Simulation summary

crystal, space group, system, method, result, experimental value
cubic indium phosphide, F-43m, -2% biaxial strain in the (001) plane, PBE, volumetric mass density 4.654 g/cm3; mean nearest-neighbour distance 2.567 Å; minimum distance from P to its nearest neighbors 2.567 Å; maximum distance from P to its first-shell neighbors 2.567 Å; relative change in the (001) interplanar spacing 2.080 %, "unstrained InP (zincblende, F-43m): density 4.8 g/cm³"
CsBa2PI2, P-6m2, +3.38% shear strain between [0001] and [11-20], r2SCAN, E(ε) − E(0) 2.027 meV atom⁻¹; shear stress σ_s 0.428 GPa, -
CuAu-ordered In0.5Ga0.5P, P-4m2, -, PET-OMAD-S+D3(BJ) (machine-learned potential), atomic volume 22.0 Å³ per atom, -
Ir-Co-Al compound Ir2CoAl3, C2/m, "+2.4% uniaxial strain along [010], other dimensions held", PBEsol, net magnetization 0.03 μB per atom, -
indium scandium oxide (InScO3), C2/m, +2% biaxial strain in the (010) plane, PBE, maximum distance from Sc to its first-shell neighbors 2.311 Å; relative change in the (010) interplanar spacing -1.225 %, -
Ni-Sn compound Ni3Sn4, C2/m, +1% uniaxial strain along [010], LDA, density of electronic states g(E) within roughly 0.2 eV on either side of the Fermi level 0.461 states/eV per atom, -
zirconium nitride bromide, -, "two-dimensional crystal, -1% biaxial strain in its plane", RPBE, calculated band-gap energy 1.66 eV, -
cassiterite (tin dioxide), -, +1.6% uniaxial strain along [001], LAK, lowest q = 0 optical phonon frequency ν_opt (minus sign if imaginary) 130.3 1/cm, -
ZrSe2, Fm-3m, -, PET-OMat-S (machine-learned potential), atomic volume 24.0 Å³ per atom, -
CeLaTa2Te2, P4mm, -, SevenNet-l3i5 (machine-learned potential), Hill shear modulus 11.19 GPa; Young's modulus (Voigt–Reuss–Hill average) 31.81 GPa; stiffness matrix element C11 98.40 GPa; stiffness matrix element C12 70.51 GPa; stiffness matrix element C13 49.86 GPa; stiffness matrix element C33 81.60 GPa, -
manganese aluminum boride MAB phase, Cmmm, -, PBEsol, atomic volume 8.8 Å³ per atom, volume 9.35 Å³/atom (diffraction)
TiTaSi2, Pmmm, on the lattice of TiVSi2, PBE, density of electronic states g(E) within roughly 0.2 eV on either side of the Fermi level 0.536 states/eV per atom; mean Fermi velocity ⟨v_F⟩ 5.241 10⁵ m/s, -
Al4TeSe2S, P3m1, -, HSE06@PBE, calculated min. direct gap 2.014 eV, -
zirconium germanate, P4/nbm, -, WC, average electron effective mass 1.00 mₑ, -
LiPZr2O6, P4/mmm, -, AM05, atomic volume 13.3 Å³ per atom, -
ordered FeS0.5Se0.5, P-6m2, -, PBEsol, calculated band-gap energy 0.00 eV, -